Calculations on alpha-tin monoxide with GGA-PBEsol (remark: doubtful: it includes the strain energy of another functional's geometry) yield a formation energy per atom of -1.3 eV atom⁻¹. In the lab, it shows a formation enthalpy of -285.8 kJ/mol, or -1.481 eV/atom (298 K, Barin thermochemical tables).